First-principles data

1. Ge: GFN1-xTB (tight binding) volume 24.4 Å³ per atom; vs measured: volume 22.63 Å³/atom (diffraction)
2. SrMg₂PAs (space group P4mm): r²SCAN hole mass (harmonic mean over directions) 0.643 m_e
3. wurtzite GaSb (space group P6₃mc), -1.5% [112̄0] uniaxial strain: PW91 (remark: doubtful: differences from other cells or methods may come from unequal k-meshes, smearings or other settings) lowest optical phonon at the zone centre (negative if imaginary) 38.58 cm⁻¹
4. wurtzite ZnTe, starting prototype: wurtzite: RPBE (remark: doubtful: it includes the strain energy of another functional's geometry) formation energy -0.46 eV per atom; vs measured: ZnTe (zincblende, F-43m): formation enthalpy -119.2 kJ/mol (298 K)
5. Janus SnSSe: PBE+D3(BJ) elastic constant C13 15.89 GPa, elastic constant C33 31.69 GPa, elastic constant C44 11.26 GPa, Poisson's ratio (Hill average) 0.247
6. Ni₂SiO₄ (space group Fd3̄m), FM: PBEsol+U largest spin moment on one atom 1.784 μB; vs measured: Ni2SiO4 (Pnma): ordered moment 2.03 μB (for Ni, 2 K, neutron powder diffraction)
7. ZnSe (space group Fm3̄m): DFT-LDA density of states within about 0.2 eV of the Fermi level 0.299 states/eV per atom, mean Fermi velocity 5.376 10⁵ m/s, energy relative to the zinc blende structure 256.8 meV/atom
8. TeSe₅ (space group P1): GGA-PBEsol (remark: doubtful) mean electronic relative permittivity 32.20, long-wavelength refractive index (mean over directions) 5.675
9. Fe₇Co (space group P6̄m2), at a pressure of 4 GPa: PET-OMAD-S (machine-learned potential) volume 9.7 Å³ per atom
10. cubic perovskite PbHfO₃: GGA-PBE calculated smallest direct gap 2.476 eV; vs measured: PbHfO3 (perovskite, Pbam): band gap 3.4 eV (optical measurement)
11. CuZr (space group Pm3̄m), -2% (111) biaxial strain: LDA+SOC mean Fermi velocity 3.081 10⁵ m/s
12. Na2SO (space group P31m), +2% biaxial strain in the (0001) plane: GGA-PBE strain normal to the (0001) plane -0.852 %